DFT results

compound, space group, system, functional, remark, result, lab value
AlBNP, P-6m2, -, rVV10, doubtful: it relaxed to a cell whose proportions differ from the given one's by over 8%, shear modulus (Hill average) 43.33 GPa; Young's modulus (Hill average) 108.8 GPa; elastic constant C11 405.6 GPa; elastic constant C12 138.8 GPa; elastic constant C13 0.34 GPa, -
Cl₂NbS₂, -, 2D sheet, GGA-PBEsol, -, electron affinity 4.0 eV, -
MgMn₃Te₄, P-4m2, -, DFT-LDA, -, volume 30 Å³ per atom, -
Li3Ni4NbO8, C2/m, spins alternating (010) planes, GGA-PBE, -, density 5.279 g/cm³; mean distance to the nearest neighbour 2.041 Å, -
Fe₂MnNi₅Pd₄, Pmm2, -, r²SCAN, doubtful: it includes the strain energy of another functional's geometry, formation energy -0.2 eV per atom, -
Cu₆PtRh, P-6m2, -, MACE-MPA-0 (machine-learned potential), -, lowest optical phonon at the zone centre (negative if imaginary) 71.51 cm⁻¹, -
MgS, P3m1, -1% biaxial strain in the (0001) plane, GGA-PBE, without LO-TO splitting, highest zone-center phonon 414 cm⁻¹, unstrained MgS (Fm-3m): highest zone-centre phonon 240 cm⁻¹ (infrared spectroscopy)
1T-HfSe₂, -, +3% biaxial strain in the (0001) plane, PBE+D3(BJ), without LO-TO splitting, highest zone-center phonon 204 cm⁻¹, -
SnPtS4, P2/m, -2% biaxial strain in the (100) plane, PBE+D3(BJ), -, lattice constant a 5.456 Å; lattice constant b 3.556 Å; lattice constant c 6.126 Å; density 6.177 g/cm³; mean distance to the nearest neighbour 2.414 Å; shortest distance from Sn to its first shell of neighbours 2.526 Å, -
CGe₂Si₉, P3m1, -, GFN1-xTB (tight binding), -, lowest optical phonon at the zone centre (negative if imaginary) 47.81 cm⁻¹, -
NiO, -, 2D sheet, GGA-PBE, -, magnetic moment 0.6 μB per atom, -
AlInSb₂, R3m, -2% uniaxial strain along [0001], GGA-PBE, -, lowest optical phonon at the zone centre (negative if imaginary) 39.35 cm⁻¹, -
NbV, Cmmm, +2.4% biaxial strain in the (010) plane, GGA-PBE, without LO-TO splitting, highest zone-center phonon 208 cm⁻¹, -
ZnSn3O4, P4mm, -, r2SCAN+D3(BJ), -, electron effective mass 0.50 electron masses, -
BaSrZr2O6, Imm2, -, GGA-PBEsol, -, electron effective mass 0.65 electron masses, -
HfO₈SiZr₂, C2/m, -, SevenNet-0+D3(BJ) (machine-learned potential), -, bulk modulus 205 GPa, -
MnSe, P6₃/mmc, -, DFT-LDA, -, volume 17 Å³ per atom, MnSe (P63mc): volume 24.70 Å³/atom (diffraction)
Cs₂I₆PbSn, P4/m, -3.6% biaxial strain in the (001) plane, GGA-PBEsol, -, volume 44 Å³ per atom, -
CsCl-type AlCo, -, on the lattice of CoFe, r²SCAN, -, magnetic moment 0.0 μB per atom, -
Ge₂SiSn, R-3m, +0.75% biaxial strain in the (0001) plane, MACE-MPA-0 (machine-learned potential), -, "energy relative to the unstrained cell 0.927 meV/atom; mean in-plane stress, positive in tension 0.776 GPa", -
S₃Zr, P2₁/m, -, DFT-LDA, -, computed band gap 1.0 eV, band gap 1.91 eV
GaAl2N3, Cm, -0.75% biaxial strain in the (010) plane, DFT-LDA, -, hole mass (harmonic mean over directions) 0.649 m_e, -
FeNa₂O₃, Cmc2₁, -0.5% biaxial strain in the (001) plane, PBE0, "doubtful: the step to a band edge, which was taken from another method's bands, may not hold here", computed band gap 2.9 eV, -
O₄TiW, Pmn2₁, "+2% biaxial strain in the (001) plane, other dimensions held", PET-OMAD-S (machine-learned potential), -, "energy relative to the unstrained cell 13.25 meV/atom; mean in-plane stress, positive in tension 9.437 GPa", -